Calculated properties

Ba2LuInAu2Te6 in C2/m by PET-OMat-S (machine-learned potential) => K0 28 GPa
In4GaAs4Bi in R3m by PET-OMAD-S (machine-learned potential) => K0 50 GPa
Ca2Y3TiO8 in Cm by MACE-MPA-0 (machine-learned potential) => K0 123 GPa
ZrTi2Si3 in I4/mmm by SevenNet-l3i5 (machine-learned potential) => K0 117 GPa
BeMn4Se3Te2 in Imm2 by SevenNet-l3i5 (machine-learned potential) (remark: not the ground state) => K0 52 GPa
MnCoZrSi2 in I-4m2 by DFT (r2SCAN) (remark: doubtful) => K0 156 GPa
MnAu2Ag6 in P-1 by DFT (PBEsol) => K0 129 GPa
MgHg7S5Se3 in P3m1 by SevenNet-0 (machine-learned potential) => K0 46 GPa
PbSrSbBr in R3m by rev-vdW-DF2 => K0 23 GPa
La2Rh3Zn in R-3m by PET-MAD-S 1.6 (machine-learned potential) => K0 109 GPa
Co3In2B2 in Cmmm by DFT (r2SCAN) (remark: doubtful) => K0 143 GPa
Cs2GeCl2At2 in I4/mmm by PET-MAD-S 1.6 (machine-learned potential) => K0 14 GPa
TiGa12 in Im-3 by DFT (PBEsol) => K0 75 GPa
PtNi2Si4 in R-3m by MACE-MPA-0 (machine-learned potential) => K0 168 GPa
Tb3ZrAs4 in Cmmm by PET-OMat-S (machine-learned potential) => K0 85 GPa
SrSbAsO6 in P-31c by SevenNet-l3i5 (machine-learned potential) => K0 97 GPa
MgCdSe2 in P-4m2 by AM05 => K0 47 GPa
Mg6AgGa2 in P-62m by HISS => K0 50 GPa
WMg6 in Fm-3m by DFT (r2SCAN) => K0 57 GPa
cubic perovskite CaNbO3 in Pm-3m by hybrid DFT (HSE06) => K0 199 GPa
B2 TiCo in Pm-3m by EAM (force field) => K0 129 GPa [experiment: bulk modulus 154 GPa]
Ta4Sb2AsP in P-3m1, on the lattice of Hf4Sb2AsP by DFT (r2SCAN) => K0 94 GPa
KBaP in F-43m by DFT-LDA => K0 29 GPa
Ba10N4SeS3 in P1 by DFT (r2SCAN) => K0 32 GPa
Ge5Si5C2 in Cm by PET-OMat-S (machine-learned potential) => K0 88 GPa
CaCu2AsSb in P3m1 by DFT (r2SCAN) => K0 64 GPa
V5Pd2 in I4/mmm by PET-OMat-S (machine-learned potential) => K0 171 GPa
ZrSe2 in R-3m, in the unit cell of SnSe2 by vdW-DF2 => K0 22 GPa
Nb3Au2 in I4/mmm by hybrid DFT (HSE06) => K0 190 GPa
TaCoNi2Al4 in P4/mmm by PET-OMat-S (machine-learned potential) => K0 148 GPa
Eu4MgIn3 in R-3m by PET-OMat-S (machine-learned potential) => K0 31 GPa
Sc2InSe4Cl in C2/m by DFT (PBEsol) => K0 71 GPa